Simulation summary

IrRu3Se8 [R-3]; GGA-PBEsol; ρ: 8.985 g cm⁻³; mean nearest-neighbour (NN) spacing: 2.451 Å; length of lattice vector a: 8.387 Å; unit-cell parameter c: 10.26 Å; average distance between Ru and its 6 nearest neighbours: 2.451 Å; average distance between Ir and its 6 nearest neighbours: 2.481 Å
Mg4Ag3Au [Im-3m]; GGA-PBEsol; ρ: 7.317 g cm⁻³; mean nearest-neighbour (NN) spacing: 2.834 Å; length of lattice vector a: 6.545 Å; average distance between Au and its 8 nearest neighbours: 2.834 Å; average distance between Ag and its 8 nearest neighbours: 2.834 Å
ZrIn3N4 [Pm-3m]; GGA-PBE; ρ: 7.747 g cm⁻³; mean nearest-neighbour (NN) spacing: 2.362 Å; length of lattice vector a: 4.724 Å; average distance between In and its 6 nearest neighbours: 2.362 Å; average distance between Zr and its 6 nearest neighbours: 2.362 Å
Ga6PN5 [Cm]; GGA-PBEsol; ρ: 5.513 g cm⁻³; mean nearest-neighbour (NN) spacing: 1.792 Å; length of lattice vector a: 5.654 Å; lattice parameter b: 9.810 Å; unit-cell parameter c: 5.934 Å; angle β between the conventional lattice vectors a and c: 108.1 deg
ordered Si0.75Ge0.25C [P-43m]; GGA-PBEsol; ρ: 3.969 g cm⁻³; mean nearest-neighbour (NN) spacing: 1.901 Å; length of lattice vector a: 4.409 Å; average distance between Si and its 4 nearest neighbours: 1.893 Å; average distance between Ge and its 4 nearest neighbours: 1.960 Å
Sn4Ge8Se3STe8 [P3m1]; GGA-PBE; ρ: 5.746 g cm⁻³; mean nearest-neighbour (NN) spacing: 2.826 Å; length of lattice vector a: 8.452 Å; unit-cell parameter c: 10.96 Å; average distance between Se and its 6 nearest neighbours: 2.999 Å; average distance between S and its 6 nearest neighbours: 2.971 Å
Mo4O2Se3Te3 [Pm]; rev-vdW-DF2; ρ: 7.051 g cm⁻³; mean nearest-neighbour (NN) spacing: 2.372 Å; length of lattice vector a: 5.641 Å; lattice parameter b: 3.247 Å; unit-cell parameter c: 13.34 Å; angle β between the conventional lattice vectors a and c: 93.41 deg
ordered PtSi0.5Ge0.5 [Pmc21]; GGA-PBE; ρ: 12.61 g cm⁻³; mean nearest-neighbour (NN) spacing: 2.458 Å; length of lattice vector a: 3.681 Å; lattice parameter b: 6.109 Å; unit-cell parameter c: 5.750 Å; average distance between Si and its 8 nearest neighbours: 2.682 Å
In2Sn2O6IBr [Fmmm]; GGA-PBEsol; ρ: 6.489 g cm⁻³; mean nearest-neighbour (NN) spacing: 2.144 Å; length of lattice vector a: 7.333 Å; lattice parameter b: 8.136 Å; unit-cell parameter c: 13.21 Å; average distance between Br and its 4 nearest neighbours: 2.738 Å
MgZnSi2P4 [P21]; GGA-PBE; ρ: 2.754 g cm⁻³; mean nearest-neighbour (NN) spacing: 2.306 Å; length of lattice vector a: 6.581 Å; lattice parameter b: 6.311 Å; unit-cell parameter c: 7.831 Å; angle β between the conventional lattice vectors a and c: 90.09 deg
Ca6As3BrCl2 [P31m]; GGA-PBEsol; ρ: 2.872 g cm⁻³; mean nearest-neighbour (NN) spacing: 2.818 Å; length of lattice vector a: 7.491 Å; unit-cell parameter c: 7.330 Å; average distance between Cl and its 4 nearest neighbours: 2.919 Å; average distance between Br and its 4 nearest neighbours: 2.992 Å
ordered In0.75Al0.25N [Pm]; GGA-PBE; ρ: 6.098 g cm⁻³; mean nearest-neighbour (NN) spacing: 2.039 Å; length of lattice vector a: 5.609 Å; lattice parameter b: 3.448 Å; unit-cell parameter c: 6.019 Å; angle β between the conventional lattice vectors a and c: 90.22 deg
hieratite (K2SiF6); GGA-PBEsol; ρ: 2.789 g cm⁻³; mean nearest-neighbour (NN) spacing: 1.971 Å; length of lattice vector a: 8.065 Å; average distance between K and its 12 nearest neighbours: 2.867 Å [measured: density 2.668 g/cm³ (hieratite, calculated from unit cell, X-ray), a = 8.142 Å (diffraction)]
TiV2MoO8 [P-1]; GGA-PBEsol; ρ: 5.077 g cm⁻³; mean nearest-neighbour (NN) spacing: 1.935 Å; length of lattice vector a: 4.627 Å; lattice parameter b: 5.435 Å; unit-cell parameter c: 5.435 Å; average distance between V and its 6 nearest neighbours: 1.939 Å
CsRb3Pd2Bi2As2 [Amm2]; GGA-PBE; ρ: 5.309 g cm⁻³; mean nearest-neighbour (NN) spacing: 2.988 Å; length of lattice vector a: 6.587 Å; lattice parameter b: 7.309 Å; unit-cell parameter c: 15.20 Å; average distance between Cs and its 2 nearest neighbours: 3.873 Å
Pb2SeS [P4/mmm]; GGA-PBE; ρ: 7.637 g cm⁻³; mean nearest-neighbour (NN) spacing: 3.056 Å; average distance between S and its 6 nearest neighbours: 3.057 Å; average distance between Se and its 6 nearest neighbours: 3.057 Å
Bi2S2ICl [Pmn21]; r²SCAN+D3(BJ); ρ: 6.287 g cm⁻³; mean nearest-neighbour (NN) spacing: 2.747 Å; length of lattice vector a: 4.090 Å; lattice parameter b: 8.473 Å; unit-cell parameter c: 9.824 Å; average distance between Cl and its 2 nearest neighbours: 2.888 Å
BiSbTe2S [Cm]; PBE+D3(BJ); ρ: 6.789 g cm⁻³; mean nearest-neighbour (NN) spacing: 2.922 Å; length of lattice vector a: 20.14 Å; lattice parameter b: 4.197 Å; unit-cell parameter c: 7.203 Å; angle β between the conventional lattice vectors a and c: 96.62 deg
SnGeSb4Te2S6 [Cm]; rev-vdW-DF2; ρ: 5.139 g cm⁻³; mean nearest-neighbour (NN) spacing: 2.706 Å; length of lattice vector a: 26.18 Å; lattice parameter b: 4.027 Å; unit-cell parameter c: 6.911 Å; angle β between the conventional lattice vectors a and c: 92.87 deg
Zr3CuPd3Si2 [P-62m]; GGA-PBEsol; ρ: 8.193 g cm⁻³; mean nearest-neighbour (NN) spacing: 2.557 Å; length of lattice vector a: 6.627 Å; unit-cell parameter c: 3.797 Å; average distance between Cu and its 9 nearest neighbours: 2.592 Å; average distance between Pd and its 9 nearest neighbours: 2.771 Å
Sr2AlTaO6 [P4/mcc]; GGA-PBEsol; ρ: 6.702 g cm⁻³; mean nearest-neighbour (NN) spacing: 2.086 Å; length of lattice vector a: 5.472 Å; unit-cell parameter c: 7.929 Å; average distance between Al and its 6 nearest neighbours: 1.941 Å
Li2PbO3 [C2/c]; GGA-PBE; ρ: 6.694 g cm⁻³; mean nearest-neighbour (NN) spacing: 2.167 Å; length of lattice vector a: 5.497 Å; lattice parameter b: 9.379 Å; unit-cell parameter c: 5.552 Å; angle β between the conventional lattice vectors a and c: 111.1 deg [measured: a = 5.45, b = 9.26, c = 5.48 Å (on the paper's own axes)]
MnP-type PdGe; GGA-PBEsol; ρ: 9.399 g cm⁻³; mean nearest-neighbour (NN) spacing: 2.487 Å; length of lattice vector a: 5.765 Å; lattice parameter b: 3.528 Å; unit-cell parameter c: 6.221 Å; average distance between Pd and its 10 nearest neighbours: 2.723 Å [measured: a = 5.8, b = 3.5 Å (powder, X-ray diffraction, on the paper's own axes)]
ordered Sn1.5Ge1.5C [R3m]; GGA-PBEsol; ρ: 5.920 g cm⁻³; mean nearest-neighbour (NN) spacing: 2.004 Å; length of lattice vector a: 7.756 Å; unit-cell parameter c: 9.659 Å; average nearest-neighbor distance for carbon atoms: 1.387 Å; average nearest-neighbor distance for germanium atoms: 2.144 Å
ordered K0.25Na0.75 [Fm-3m]; GGA-PBEsol; ρ: 1.037 g cm⁻³; mean nearest-neighbour (NN) spacing: 3.830 Å; length of lattice vector a: 8.846 Å; average distance between K and its 8 nearest neighbours: 3.830 Å; average distance between Na and its 8 nearest neighbours: 3.830 Å
Al4BAs5 [R3m]; GGA-PBE; ρ: 3.733 g cm⁻³; mean nearest-neighbour (NN) spacing: 2.370 Å; average distance between Al and its 4 nearest neighbours: 2.456 Å
ordered Mg0.25Zn0.75Te [P-43m]; GGA-PBE; ρ: 4.936 g cm⁻³; mean nearest-neighbour (NN) spacing: 2.702 Å; length of lattice vector a: 6.265 Å; average distance between Mg and its 4 nearest neighbours: 2.785 Å; average distance between Zn and its 4 nearest neighbours: 2.690 Å
Si3Ge [P-4m2]; GGA-PBE; ρ: 3.061 g cm⁻³; mean nearest-neighbour (NN) spacing: 2.390 Å; average distance between Si and its 4 nearest neighbours: 2.393 Å; average distance between Ge and its 4 nearest neighbours: 2.420 Å
In2AsN [P-4m2]; GGA-PBE; ρ: 5.982 g cm⁻³; mean nearest-neighbour (NN) spacing: 2.360 Å; average distance between N and its 4 nearest neighbours: 2.278 Å; average distance between As and its 4 nearest neighbours: 2.604 Å
SnSiGe2O8 [P2/m]; GGA-PBE; ρ: 5.827 g cm⁻³; mean nearest-neighbour (NN) spacing: 1.884 Å; length of lattice vector a: 4.475 Å; lattice parameter b: 2.943 Å; unit-cell parameter c: 9.088 Å; angle β between the conventional lattice vectors a and c: 90.24 deg
Cs2KGaCl6 [F-43m]; GGA-PBEsol; ρ: 2.915 g cm⁻³; mean nearest-neighbour (NN) spacing: 2.754 Å; length of lattice vector a: 11.02 Å; average distance between Cs and its 6 nearest neighbours: 3.529 Å; average distance between K and its 6 nearest neighbours: 3.915 Å
Y2SiGeO7 [Cm]; GGA-PBEsol; ρ: 4.373 g cm⁻³; mean nearest-neighbour (NN) spacing: 1.783 Å; length of lattice vector a: 6.918 Å; lattice parameter b: 9.044 Å; unit-cell parameter c: 4.845 Å; angle β between the conventional lattice vectors a and c: 102.0 deg